DFT results

Compound	Symmetry	System	experiment	Theory	Remark	Result
NiCl2	-	sheet	-	DFT (PBEsol)	-	maximum local spin moment 1.446 μ_B
KGdTe2	R-3m	+1.5% strain applied along the [1-100] axis	-	ωB97X	-	maximum local spin moment 6.862 μ_B
Cs2KMoBrCl5	I4mm	-	-	DFT (PBEsol)	-	maximum local spin moment 2.376 μ_B
nickel perrhenate (NiRe2O8)	P-3	parallel spins	-	hybrid DFT (HSE06)	-	maximum local spin moment 1.746 μ_B
FeCuAl	P4/nmm	up-down-up-down spin configuration	-	WC	-	maximum local spin moment 0.878 μ_B; total energy with respect to the ferromagnetically initialised state 277.0 meV per Fe atom
RbCrSe2	C2/c	-	-	DFT (r2SCAN)	-	maximum local spin moment 2.704 μ_B
Cr3Zn3O8	R-3m	spins up-up-down	-	DFT (PBEsol)	-	maximum local spin moment 2.481 μ_B; magnetic energy difference ΔE vs. the FM-start calculation 22.34 meV per Cr atom; DOS near E_F (about ±0.4 eV) 0.544 states/eV per atom; spin polarization ratio near the Fermi energy 27.02 %
NiGeS3	P-31m	-	-	PBEsol+SOC	-	maximum local spin moment 0.359 μ_B; largest orbital moment magnitude on any atom 0.025 μ_B
KRuBi2O6	R3	-	-	TM	-	maximum local spin moment 1.849 μ_B
CsCrSb2S7	C2	two-up, one-down spin sequence	-	DFT (PBEsol)	-	maximum local spin moment 2.519 μ_B; magnetic energy difference ΔE vs. the FM-start calculation 0.346 meV per Cr atom
MnV5B8	C2	-1% biaxial strain in the (100) plane	-	TASK	doubtful	maximum local spin moment 2.710 μ_B
CuMnO2	P-1	-	ordered moment 3.03 μB (triclinic low-temperature crednerite (C-1 setting), for Mn, 4 K, neutron powder diffraction)	PBE0	-	maximum local spin moment 3.741 μ_B
Fe3IrN	Pm-3m	-	-	HSE12	-	maximum local spin moment 3.111 μ_B
CsCr5Se8	C2/m	-	-	hybrid DFT (HSE06)	-	maximum local spin moment 3.217 μ_B
CeAuOS	Cmme	+3.6% shear strain between [010] and [001]	-	hybrid DFT (HSE06)	-	maximum local spin moment 0.949 μ_B
Cr2AlInSe6	Cm	spins antiparallel between neighbouring (001) planes	-	DFT-LDA	-	maximum local spin moment 2.992 μ_B
Cd4MnS4Se	I-4	spins alternating (001) planes	-	DFT (PBEsol)	-	maximum local spin moment 4.057 μ_B; total energy relative to the ferromagnetically initialized calculation -6.07 meV per Mn atom
BaMnSb2	P4/nmm	-	BaMnSb2 (I4/mmm): ordered moment 3.95 μB (for Mn, at 4 K, by neutron diffraction, on a single crystal)	DFT (PBEsol)	-	maximum local spin moment 3.613 μ_B
CmCl3	P63/m	-	-	r²SCANh	-	maximum local spin moment 6.558 μ_B
manganese molybdate (MnMoO4)	P4/nbm	in the unit cell of CaMoO4	-	hybrid DFT (HSE06)	-	maximum local spin moment 4.657 μ_B; 50th-percentile optical transition energy 8.014 eV
CrIr5	Cmmm	spins parallel	-	DFT (PBEsol)	-	maximum local spin moment 1.190 μ_B; DOS near E_F (about ±0.4 eV) 0.866 states/eV per atom; spin polarization ratio near the Fermi energy 14.57 %
Ba3IrO6	C2/m	(010)-plane biaxial strain: +2.4%, cell clamped out of plane	-	hybrid DFT (HSE06)	doubtful: two programs disagree under PBEsol	maximum local spin moment 1.725 μ_B; energy difference ΔE with respect to the unstrained lattice 11.18 meV per atom
MnSn2O2Cl2	C2/m	parallel spins	-	MS1	-	maximum local spin moment 4.512 μ_B
ScInGaTiO6	R3	-	-	r²SCAN+rVV10	-	maximum local spin moment 0.730 μ_B